Calculated properties

We ran DFT (PBEsol) on a (110)-oriented surface of zincblende gallium nitride (slab thickness = 11.1 Å) and found that its calculated Eg is 1.55 eV. In experiments on bulk GaN (zincblende, F-43m), the band gap is 3.27 eV (direct).

We ran GLLB-SC on an ultrathin sheet of Ba1 F8 Pb1 Sn2 (C2/m) (2L) and found that its calculated Eg is 6.34 eV.

When a (11-20)-oriented surface of Ag1 Cr1 Se1 Te1 (R3m) (slab thickness = 8.6 Å) is calculated with vdW-DF-cx, the calculated Eg is 0.00 eV.

We ran HSE06@PBE on a (0001)-oriented surface of ordered Si0.5Ge0.5 (R-3m) (slab thickness 6.4 Å, H-passivated) and found that its calculated Eg is 2.11 eV. When Si0.5Ge0.5 (alloy, amorphous) is measured, the optical gap is 1.43 eV (film, hydrogenated a-Si,Ge:H, about 50 at.% Ge, magnetron sputtered, Tauc plot).

We ran PBE+D3(BJ) on a (11-20)-oriented surface of α-lithium aluminate (slab thickness = 4.2 Å) and found that its calculated Eg is 2.49 eV.

When vacancy-ordered double perovskite cesium hexachlorostannate is calculated with GLLB-SC, the calculated Eg is 5.09 eV. Experimentally, it has a band gap of 3.9 eV (vacancy-ordered double perovskite).

When a (010)-oriented surface of ordered WGe0.5Si1.5 (Cmmm) (slab thickness = 7.9 Å) is calculated with DFT (PBEsol), the calculated Eg is 0.00 eV.

We ran HSE06@PBE on the (001) surface of rutile SnO2 (P42/mnm) (6.4 Å film) and found that its calculated Eg is 2.43 eV. Measurements on bulk SnO2 (rutile, P42/mnm) find a band gap of 3.7 eV.

We ran r2SCAN meta-GGA on a (110)-oriented surface of gamma-titanium aluminide (P4/mmm) (slab thickness = 12.0 Å) and found that its calculated Eg is 0.00 eV. When bulk TiAl (phase not stated) is measured, the band gap is 0 eV (metallic, no gap).

We ran rev-vdW-DF2 on Si2SnGe (P-4m2) (remark: doubtful: the gap is so narrow that the bands may be crossed or inverted) and found that its calculated Eg is 0.10 eV.

When a (10-11)-oriented surface of silver (R-3m) (slab thickness = 9.8 Å) is calculated with DFT (PBEsol), the calculated Eg is 0.00 eV. As measured, bulk Ag (Fm-3m) has a band gap of 0 eV (a metal, no gap).

When a (11-20)-oriented surface of ordered In0.2Ga0.8As (R3m) (slab thickness = 6.1 Å) is calculated with DFT (PBEsol), the calculated Eg is 0.22 eV. In the lab, In0.2Ga0.8As (alloy, F-43m) shows a band gap of 1.13 eV (film, 300 K, direct, epitaxial single crystal on (100) GaAs, n = 1e17 to 1e18 cm-3, electroreflectance).

When a (010)-oriented surface of C3 Nb2 Ta1 (Immm) (slab thickness = 6.7 Å) is calculated with WC, the calculated Eg is 0.00 eV.

When Cd1 Hg2 Ni1 Pb2 (R-3m) is calculated with DFT (PBEsol), the calculated Eg is 0.00 eV.

When a (100)-oriented surface of Co1 Ge2 Pd1 (Pmn2_1) (slab thickness = 6.8 Å) is calculated with DFT (PBEsol), the calculated Eg is 0.00 eV.

We ran HSE06 hybrid DFT on a (001)-oriented surface of B20 ruthenium monosilicide (slab thickness = 16.6 Å) and found that its calculated Eg is 0.00 eV. In the lab, bulk RuSi (P213) shows a band gap of 0.26 eV (electrical transport).